When rock-salt potassium fluoride (+2.4% (001) biaxial strain) is calculated with MACE-MPA-0 (machine-learned potential) (remark: without LO-TO splitting), the highest zone-center phonon frequency is 182 cm⁻¹. In experiments on unstrained KF (Fm-3m), the highest zone-centre phonon is 185.8 cm⁻¹.
We ran DFT (PBEsol) on hafnium silicate in C2, #5 (remark: without LO-TO splitting) and found that its highest zone-center phonon frequency is 1146 cm⁻¹. In the lab, HfSiO4 (I41/amd) shows a highest zone-centre phonon of 1018 cm⁻¹ (Raman spectroscopy).
We ran r²SCAN+D3(BJ) on bismuth tellurochloride in P63mc, #186 (+0.75% axial strain in the [0001] direction) (remark: without LO-TO splitting) and found that its highest zone-center phonon frequency is 196 cm⁻¹.
We ran SevenNet-0 (machine-learned potential) on silver diphosphide in P21/c, #14 (remark: without LO-TO splitting) and found that its highest zone-center phonon frequency is 345 cm⁻¹.
We ran DFT (PBE) on Co1 Ni3 Si8 in Pmmm, #47 (-1% (001) biaxial strain) (remark: without LO-TO splitting) and found that its highest zone-center phonon frequency is 428 cm⁻¹.
We ran PW91 on rutile HfO2 in P42/mnm (remark: without LO-TO splitting) and found that its highest zone-center phonon frequency is 775 cm⁻¹. When HfO2 (P21/c) is measured, the highest zone-centre phonon is 773 cm⁻¹ (Raman scattering).
When Ga1 In1 N3 Sc1 in P-3m1, #164 is calculated with PET-OMAD-S (machine-learned potential) (remark: without LO-TO splitting), the highest zone-center phonon frequency is 643 cm⁻¹.
When I6 K1 Pb2 Tl1 in P4/mmm, #123 is calculated with MACE-MPA-0 (machine-learned potential) (remark: without LO-TO splitting), the highest zone-center phonon frequency is 127 cm⁻¹.
We ran DFT (PBEsol) on B2 ScAl in Pm-3m (+1.5% biaxial strain in the (111) plane) (remark: without LO-TO splitting) and found that its highest zone-center phonon frequency is 290 cm⁻¹.
When hexagonal molybdenum ditelluride ([11-20] axis strained by +2%, remaining dimensions unchanged) is calculated with rev-vdW-DF2 (remark: without LO-TO splitting), the highest zone-center phonon frequency is 283 cm⁻¹. Experimentally, unstrained MoTe2 (P63/mmc) has a highest zone-centre phonon of 290 cm⁻¹ (micro-Raman).
When trigonal Te in P3121 (+2.25% shear strain between [1-100] and [11-20]) is calculated with PBE+D3(BJ) (remark: without LO-TO splitting), the highest zone-center phonon frequency is 128 cm⁻¹. Experiment gives unstrained Te (crystalline tellurium (helical chains), P3121) a highest zone-centre phonon of 144 cm⁻¹ (Raman spectroscopy).
We ran PET-OMAD-S (machine-learned potential) on Cd1 Mg1 Pb1 S5 Sn2 in I4mm, #107 (remark: without LO-TO splitting) and found that its highest zone-center phonon frequency is 314 cm⁻¹.